Calculated properties

- ordered Cd<sub>0.5</sub>Hg<sub>0.5</sub>S (space group P-4m2): RPBE volume 27.7 Å³/atom
- ordered Sn<sub>0.5</sub>Ge<sub>0.5</sub>S (space group R-3m): DFT (PBEsol) bulk modulus 66 GPa
- CaIn<sub>2</sub>SbP (space group P6<sub>3</sub>mc): MACE-MPA-0 (machine-learned potential) volume 29.2 Å³/atom
- tungsten monophosphide (space group P-6m2), -1% strain applied along the [11-20] axis: rVV10 volume 14.9 Å³/atom; vs measured: unstrained WP (Pnma): volume 14.39 Å³/atom (diffraction)
- Sr2FeNbO6 (space group P4/mmm), +4.5% biaxial strain in the (110) plane: r2SCAN meta-GGA calculated band gap 0.00 eV; vs measured: unstrained Sr2FeNbO6 (cubic double perovskite, Fm-3m): band gap 2.06 eV
- TaBiSb2O10 (space group Pm): DFT (PBE) density 6.288 g/cm³, mean distance to the nearest neighbour 1.979 Å, lattice constant a 3.916 Å, lattice constant b 3.964 Å, lattice constant c 13.50 Å, β of the conventional cell 90.04 °
- LiAg<sub>7</sub> (space group Fm-3m), +0.8% strain applied along the [110] axis: PET-OMAD-S (machine-learned potential) energy relative to the unstrained cell 0.293 meV/atom, uniaxial stress, positive in tension 0.734 GPa
- KCNTe (space group Pbcm): LAK volume 26.0 Å³/atom
- scandium orthoaluminate (space group I4/mcm): DFT (PBE) mean electron mass 1.26 m_e
- silver plumbite (space group C2/c), -2% strain applied along the [100] axis: PET-MAD-S 1.6 (machine-learned potential) volume 17.6 Å³/atom; vs measured: unstrained Ag2PbO2 (C2/c): volume 17.34 Å³/atom (diffraction)
- SnSi<sub>2</sub>Ge<sub>3</sub> (space group Imm2): DFT (PBE) longest distance from Sn to its first shell of neighbours 2.674 Å
- WTe2 (space group Pmn21), -1.2% biaxial strain in the (001) plane: r2SCAN+D3(BJ) lattice constant a 3.460 Å, lattice constant b 6.197 Å, lattice constant c 14.40 Å, density 9.443 g/cm³, mean distance to the nearest neighbour 2.737 Å, shortest distance from Te to its first shell of neighbours 2.704 Å; vs measured: WTe2 (Td orthorhombic, Pmn21): a = 6.282, c = 14.07 Å (300 K, powder XRD, on the paper's own axes); unstrained WTe2 (orthorhombic, Pmn21): density 9.44 g/cm³